| Compound | Symmetry | Theory | Remark | Result | observed |
|---|---|---|---|---|---|
| LaScBiAlO6 | R3, rhombohedral | MACE-MPA-0 (machine-learned potential) | - | shear modulus (Hill average) 49.45 GPa; Young's modulus (Hill average) 132.2 GPa; highest zone-centre vibration of the computed cell 594.8 cm⁻¹; energy of mixing from La2BiAlO6 and Sc2BiAlO6 in the R-3 structure 15.03 meV/atom; Poisson's ratio (Hill average) 0.337; longitudinal speed of sound in a polycrystal 5.594 km/s | - |
| SiSe2 | I-42d, tetragonal | PBE | - | shear modulus (Hill average) 14.33 GPa; Young's modulus (Hill average) 34.52 GPa; elastic constant C11 38.97 GPa; elastic constant C12 -1.58 GPa; elastic constant C13 17.93 GPa; elastic constant C33 35.53 GPa | - |
| HfTiCSi | Pmn21, orthorhombic | SevenNet-0 (machine-learned potential) | doubtful: it relaxed to a cell whose proportions differ from the given one's by over 8% | shear modulus (Hill average) 64.38 GPa; Young's modulus (Hill average) 168.4 GPa; Poisson's ratio (Hill average) 0.308; longitudinal speed of sound in a polycrystal 5.599 km/s; transverse speed of sound in a polycrystal 2.948 km/s; elastic Debye temperature 398.6 K | - |
| RhCo | P63/mmc, hexagonal | PET-OMat-S (machine-learned potential) | - | shear modulus (Hill average) 101.8 GPa; Young's modulus (Hill average) 243.3 GPa; elastic constant C11 286.2 GPa; elastic constant C12 65.87 GPa; elastic constant C13 45.27 GPa; elastic constant C33 309.3 GPa | - |
| Mg6SiSn2 | Immm, orthorhombic | MACE-MPA-0+D3(BJ) (machine-learned potential) | - | shear modulus (Hill average) 25.65 GPa; Young's modulus (Hill average) 66.58 GPa; Poisson's ratio (Hill average) 0.298; longitudinal speed of sound in a polycrystal 5.237 km/s; transverse speed of sound in a polycrystal 2.811 km/s; elastic Debye temperature 326.8 K | - |
| FeCo4 | C2/m, monoclinic | EAM (force field) | - | shear modulus (Hill average) 52.43 GPa; Young's modulus (Hill average) 142.3 GPa; Poisson's ratio (Hill average) 0.357; longitudinal speed of sound in a polycrystal 5.222 km/s; transverse speed of sound in a polycrystal 2.463 km/s; elastic Debye temperature 368.8 K | - |
| GaSb-I | - | PET-OMAD-S (machine-learned potential) | - | shear modulus (Hill average) 26.04 GPa; Young's modulus (Hill average) 66.15 GPa; elastic constant C11 70.71 GPa; elastic constant C12 36.60 GPa; elastic constant C44 34.59 GPa | shear modulus 35.4 GPa (zincblende, isotropic polycrystal average), Young's modulus 76 GPa (sphalerite), C11 89.7 GPa (302 K, ultrasonic pulse-echo), C12 40.3 GPa (at 298 K, from ultrasonic wave velocities), C44 44.8 GPa (302 K, ultrasonic pulse-echo) |
| CuAu-ordered GaAlAs2 | P-4m2, tetragonal | GFN1-xTB (tight binding) | - | shear modulus (Hill average) 29.14 GPa; Young's modulus (Hill average) 75.53 GPa; Poisson's ratio (Hill average) 0.296; longitudinal speed of sound in a polycrystal 4.734 km/s; transverse speed of sound in a polycrystal 2.548 km/s; elastic Debye temperature 298.6 K | - |
| TlGa3Ge4Te4 | Cm, monoclinic | PET-OMat-S+D3(BJ) (machine-learned potential) | - | shear modulus (Hill average) 20.04 GPa; Young's modulus (Hill average) 49.67 GPa | - |
| In2Ga2Se3Te | P3m1 | MACE-MPA-0+D3(BJ) (machine-learned potential) | - | shear modulus (Hill average) 15.67 GPa; Young's modulus (Hill average) 39.92 GPa; elastic constant C11 64.23 GPa; elastic constant C12 22.00 GPa; elastic constant C13 12.38 GPa; elastic constant C33 48.10 GPa | - |
| NaSbN2 | I-42d, tetragonal | PET-MAD-S 1.6 (machine-learned potential) | - | shear modulus (Hill average) 33.91 GPa; Young's modulus (Hill average) 87.46 GPa; elastic constant C11 146.4 GPa; elastic constant C12 30.47 GPa; elastic constant C13 59.63 GPa; elastic constant C33 66.63 GPa | - |
| Ge3Sn2SiN8 | C2, monoclinic | MACE-MPA-0 (machine-learned potential) | - | shear modulus (Hill average) 71.62 GPa; Young's modulus (Hill average) 188.9 GPa; highest zone-centre vibration of the computed cell 764.5 cm⁻¹; energy of mixing from Ge3Si3N8 and Ge3Sn3N8 in the C2 structure -10.58 meV/atom | - |